Simulation summary

β-AgMgSb in P4/nmm / PET-OMat-S (machine-learned potential) / B$_0$ 57 GPa
MgGeN$_2$ in P3m1, #156 / LDA / B$_0$ 144 GPa
hexagonal YPdAl / PBEsol / ρ 6.359 g/cm^3 / mean distance to the closest neighbouring atom 2.753 Å / unit cell dimension a 7.067 Å / c-axis length 4.027 Å / first-shell ⟨d⟩ at the Pd site 2.807 Å [experiment: a = 7.22, c = 3.943 Å (300 K, X-ray powder diffraction)]
Y$_3$Mn$_{13}$C$_2$ in P6/mmm, #191 / PBE / unit cell dimension a 5.148 Å / c-axis length 10.55 Å
ScInAlN$_3$ in P3m1, #156, under biaxial strain of +0.5% in the (0001) plane / PBEsol / calculated direct band gap 2.224 eV
MnSeTe in P2$_1$/c, #14 / PBEsol / average volume per atom 19.5 Å3/atom
Os2GaP in P21 / PBEsol / average volume per atom 14.0 Å3/atom
Fe$_3$CoPt$_4$Ni$_4$ in Pmm2, #25, ε_[100] = -1%, uniaxial / EAM (force field) / average volume per atom 12.0 Å3/atom
Ge$_2$SbAlTe$_5$ in P3m1, #156 / r2SCAN (remark: doubtful: it includes the strain energy of another functional's geometry) / enthalpy of formation -0.14 eV/atom
SnSi3C2Ge2 in Amm2 / PET-OMat-S (machine-learned potential) / lowest ω$_{opt}$(Γ) (< 0 if imaginary) -35.50 cm-1
RbLaS2 in R-3m, -2% biaxial strain in the (0001) plane / PET-OMat-S (machine-learned potential) / lowest ω$_{opt}$(Γ) (< 0 if imaginary) 64.51 cm-1
AuPb2Ge2 in Aea2 / LDA / density of states N(E) averaged over approximately E$_F$ ± 0.2 eV 0.454 states/eV per atom
YGe$_2$TaO$_6$ in P4/mmm, #123 / PBEsol / enthalpy of formation -1.89 eV/atom
Ga$_2$Cd$_3$SnO$_8$ in Cm, #8 / r2SCAN / electron band mass 0.19 m0
CoRh in P4/mmm, #123 / RPBE / average volume per atom 12.9 Å3/atom
NaLaHfSnO6 in F-43m / r2SCAN / ρ 6.926 g/cm^3 / mean distance to the closest neighbouring atom 2.191 Å / unit cell dimension a 8.105 Å / mean distance d$_{avg}$ of the 6 nearest atoms from the Sn site 2.022 Å
NaAuSe in P4/nmm, #129 / PBEsol / enthalpy of formation -0.43 eV/atom
Hf$_2$ZrSiO$_8$ in Pmm2, #25, in the Hf$_2$ZrTiO$_8$ lattice / HSEsol / calculated band gap E$_g$ 2.79 eV
WGeSi in Cm / SevenNet-l3i5 (machine-learned potential) / enthalpy of formation -0.14 eV/atom
B8 BaO, under biaxial strain of -1% in the (0001) plane / r2SCAN / calculated band gap E$_g$ 2.92 eV [experiment: unstrained BaO (rocksalt, Fm-3m): band gap = 4.0 eV]
KBaInP$_2$ in P-4m2, #115 / PET-OMAD-S (machine-learned potential) / average volume per atom 37.3 Å3/atom
Ga2SSeTe, nanosheet / HSE06 / calculated band gap E$_g$ 0.00 eV
ordered Hf$_{0.75}$Zr$_{0.25}$N in Cmmm, #65 / PBE / density of states N(E) averaged over approximately E$_F$ ± 0.2 eV 0.290 states/eV per atom
SnCdO$_2$ in P4mm, #99 / r2SCAN+rVV10 / calculated band gap E$_g$ 0.70 eV
In$_5$N$_2$Sb$_3$ in I-4m2, #119, +1.6% (001) biaxial strain, out-of-plane dimension fixed / revPBE+D3(BJ) / density of states N(E) averaged over approximately E$_F$ ± 0.2 eV 0.369 states/eV per atom
Co$_3$NiSiPb in P3m1, #156, ε = -1.5% along [0001], all other strain components zero / PBE / magnetic moment 0.36 μB/atom
ordered W$_{0.5}$Mo$_{0.5}$SeTe in P3m1, #156, under biaxial strain of +1.5% in the (0001) plane / rVV10 / average volume per atom 24.4 Å3/atom
PtCu$_4$Al$_2$ in R3m, #160, ε_[0001] = -1.6%, uniaxial / PBEsol / average volume per atom 13.1 Å3/atom
AuAg$_3$In$_2$ in P-6m2, #187, under biaxial strain of +2.4% in the (0001) plane / PBEsol+D3(BJ) / density of states N(E) averaged over approximately E$_F$ ± 0.2 eV 0.224 states/eV per atom
ordered In$_{0.75}$Al$_{0.25}$Sb in Pmm2, #25 / PBEsol / G$_{Hill}$ 22.08 GPa / E$_{VRH}$ 56.87 GPa / ν (Hill average) 0.288 / Vickers hardness predicted by an empirical model 3.334 GPa / polycrystalline longitudinal sound velocity 3.716 km s⁻¹ / shear sound speed (polycrystalline) 2.027 km s⁻¹
ordered Mg$_{0.5}$Zn$_{0.5}$S$_{0.625}$Se$_{0.375}$ in R3m, #160 / PBEsol / enthalpy of formation -1.02 eV/atom
SiPd in P6$_3$/mmc, #194 / optB86b-vdW / enthalpy of formation -0.37 eV/atom [experiment: SiPd (Pnma): formation enthalpy = -54 kJ/mol]